Calculated properties

When thortveitite-type Zn2P2O7 is calculated with PET-MAD-S 1.6 (machine-learned potential), the volume is 10.7 Å^3/atom. Experiment gives Zn2P2O7 (C2/c) a volume of 10.96 Å³/atom (diffraction).